r²SCAN+U predicts that MnTi2F9 in P-3m1 (remark: the magnetic order is undecided) has a magnetic moment of 0.50 μB per atom.

r2SCAN predicts that the chalcopyrite zinc tin antimonide (114) surface (remark: may be polar) has a surface energy of 0.61 J/m².

a fit to the RPA's screening (on r²SCAN's bands) predicts that GaYBa<sub>2</sub>Te<sub>5</sub> in Cmc2<sub>1</sub> has an inverse range of the screening of 1.16 Å⁻¹.

r2SCAN gives Ta3Al in Cmcm a density of 13.64 g/cm³, an energy above competing phases of 38 meV/atom, a cohesive energy of 7.06 eV/atom and a states at Fermi level of 0.40 per eV per atom.

r²SCAN+U gives MnGeP<sub>4</sub>O<sub>14</sub> in P1 a density of 3.33 g/cm³ and an energy above competing phases of 10 meV/atom.

r2SCAN gives W<sub>2</sub>CaSrO<sub>8</sub> in I-4 a shear modulus of 36 GPa and a Young's modulus of 94 GPa.

r2SCAN predicts that NbP in I41md has a shear modulus of 117 GPa and a Young's modulus of 292 GPa.

Meep, on r²SCAN+U with the gap of HSE06 gives chromium(III) fluoride in R-3c a wire-grid extinction ratio at 365 nm of 0.0 dB and a wire-grid transmittance at 365 nm of 96 %.

PBE0, of the electrons alone, at long wavelengths predicts that orthorhombic perovskite neodymium scandate has a birefringence of 0.048 and a refractive index of 2.054. Experiment gives NdScO3 (Pnma) a refractive index of 2.15 (film, ellipsometry at 400 nm).

r²SCAN+U predicts that NiCu<sub>2</sub>SiO<sub>5</sub> in C2/m (remark: with a line 90% as strong at 876 cm⁻¹) has a strongest infrared line of 944 cm⁻¹.

r2SCAN predicts that ZrPt6Ga in P4/mmm has a density of 17.70 g/cm³, an energy above competing phases of -2 meV/atom, a cohesive energy of 6.13 eV/atom and a states at Fermi level of 0.50 per eV per atom.

r2SCAN predicts that SrGeTeO6 in P312 has a highest vibration at Γ, without the longitudinal shift of 715 cm⁻¹, a strongest Raman line between 120 and 400 cm⁻¹ of 234 cm⁻¹, a scattering efficiency of the strongest Raman line between 120 and 400 cm⁻¹ of 17.7 10⁻⁹ per cm and steradian, a share of the strongest Raman line between 120 and 400 cm⁻¹ in the spectrum's area of 5 % and a scattering efficiency of all the Raman lines between 120 and 400 cm⁻¹, longitudinal ones aside of 28.3 10⁻⁹ per cm and steradian.